First-principles data

crystal & space group & system & method & remark & volume per atom [Å3/atom] & measured \\
\hline
CaFe2Ag3Al6 & P6/mmm & - & DFT-PBE & - & 17.0 & - \\
Nb1 Ti1 & Cmmm & - & DFT-PBEsol & - & 16.9 & - \\
TaAs & P-62m & - & MACE-MPA-0 (machine-learned potential) & - & 20.0 & - \\
Al1 Ga2 P3 & P3m1 & - & DFT-PBE & - & 20.9 & - \\
Th2S3-type Ti2O3 & Pnma & - & MACE-MPA-0 (machine-learned potential) & - & 9.1 & Ti2O3 (R-3c): volume = 10.44 Å³/atom (diffraction) \\
Al1 B7 N8 & Imm2 & pressurized to 2 GPa & DFT (LDA) & - & 8.6 & - \\
S2 Ti1 & P$\bar{3}$m1 & - & GFN1-xTB (tight binding) & doubtful: it relaxed to a cell whose proportions differ from the given one's by over 8% & 17.3 & volume = 19.14 Å³/atom (diffraction) \\
Au1 Ga1 Se1 Te1 & P3m1 & - & PBE+D3(BJ) & - & 27.0 & - \\
Mo & - & - & DFT (LDA) & - & 15.1 & volume = 15.58 Å³/atom (diffraction) \\
B3 N2 P1 & Imm2 & uniaxial [100] strain of -0.8% & DFT-r2SCAN & - & 7.7 & - \\
Cd1 Mn4 S5 & R$\bar{3}$m & - & DFT-PBEsol & - & 16.1 & - \\
YSi2 & P6/mmm & - & revTPSS & - & 18.7 & volume = 17.71 Å³/atom (diffraction) \\
Bi1 Se1 & Fm$\bar{3}$m & - & PBE+D3(BJ) & - & 28.1 & volume = 26.87 Å³/atom (diffraction) \\
rock-salt HfN & Fm-3m & - & DFT-r2SCAN & - & 11.5 & volume = 11.53 Å³/atom (diffraction) \\
IrAg3 & Cmmm & at 4 GPa & DFT-PBEsol & - & 15.6 & - \\
PdNi5Al6 & C2/m & - & vdW-DF & - & 13.0 & - \\
Mn2 O6 Sb1 Y1 & R3 & - & PBE+U & - & 12.8 & - \\
Co2 Ni3 Si10 & I4/mmm & -3% (001) biaxial strain & DFT-r2SCAN & - & 12.4 & - \\
B1 N1 Si2 & Pmm2 & - & LAK & - & 10.9 & - \\
Ba2 Hf1 O6 Zr1 & P4/mmm & - & MACE-MPA-0 (machine-learned potential) & - & 15.1 & - \\
Ga2BiCl & P-6m2 & - & rev-vdW-DF2 & - & 29.4 & - \\
Ga1 Mg3 O6 Sc1 & R3m & - & PET-OMat-S (machine-learned potential) & - & 11.9 & - \\
Se2 Sn5 Te3 & R$\bar{3}$m & uniaxial [0001] strain of +2.4% & DFT-PBEsol & - & 29.2 & - \\
O4 Pa1 Y1 & I4$_{1}$/amd & - & r²SCAN+D3(BJ) & - & 12.8 & - \\
Se1 Te3 W2 & P$\bar{3}$m1 & pressurized to 4 GPa & r²SCAN+D3(BJ) & - & 22.4 & - \\
MgGeZnO3 & P3m1 & - & DFT-PBEsol & - & 13.1 & - \\
LiAgCl3 & R3c & - & PET-MAD-S 1.6 (machine-learned potential) & - & 21.2 & - \\
Al2 Ga1 N4 Sc1 & P3m1 & - & DFT-PBE & - & 11.9 & - \\
trigonal Se & P3121 & - & DFT (LDA) & doubtful: it relaxed to a cell whose proportions differ from the given one's by over 8% & 23.0 & volume = 27.26 Å³/atom (diffraction) \\
breithauptite (NiSb) & P63/mmc & - & TPSS & - & 17.1 & volume = 17.22 Å³/atom (diffraction) \\
Mo2 S3 Se5 W2 & P3m1 & pressurized to 8 GPa & GFN1-xTB (tight binding) & - & 16.6 & - \\
Al3 B3 N5 P1 & Amm2 & - & DFT-PBE & - & 11.1 & - \\